Crystal & Symmetry & System & Theory & Remark & Result & experimental value \\
\hline
2H-WTe2 & P63/mmc & - & r2SCAN+rVV10 & - & calculated E$_{g}$ 0.97 eV & WTe2 (1T' monolayer, Pmn21): band gap = 0.06 eV (monolayer, film, ARPES) \\
trigonal Cd3SSeTe & P3m1 & - & PBEsol & - & arithmetic mean of the Voigt and Reuss shear moduli 14.80 GPa; VRH Young's modulus 40.37 GPa; second-order elastic constant C$_{11}$ 69.96 GPa; second-order elastic constant C$_{12}$ 41.83 GPa; second-order elastic constant C$_{13}$ 35.10 GPa; second-order elastic constant C$_{33}$ 80.62 GPa & - \\
HfSiO$_{4}$ & F$\bar{4}$3m & on the lattice of GeSiO4 & PBE & - & average nearest-neighbour interatomic distance 1.578 angstrom; ⟨d$_{NN}$⟩ (Hf site, 4-fold coordination) 1.817 angstrom & - \\
HfSnGe$_{2}$O$_{8}$ & Cmm2 & +1.5% biaxial strain in the (001) plane & MACE-MPA-0+D3(BJ) (machine-learned potential) & - & E$_{strained}$ − E$_{unstrained}$ 4.692 meV/atom; mean in-plane stress σ$_{∥}$ (positive = tensile) 4.447 GPa & - \\
TaW & R-3m & - & PET-MAD-S 1.6 (machine-learned potential) & - & ΔH$_{f}$ 0.39 eV/atom & - \\
BaSnO3 & Imma & started as Pnma & SevenNet-l3i5 (machine-learned potential) & - & ΔH$_{f}$ -2.18 eV/atom & - \\
ScCdInO$_{4}$ & Imma & - & MACE-MPA-0 (machine-learned potential) & - & bulk elastic modulus 129 GPa & - \\
ordered Mg$_{0.375}$Zn$_{0.625}$Te & Pmm2 & Pmm2 order with 25% unlike pairs & PBE & doubtful: it includes the strain energy of another functional's geometry & relative energy taking the Pmm2 atomic ordering with 54% unlike-species pairs as zero -5.785 meV/atom & - \\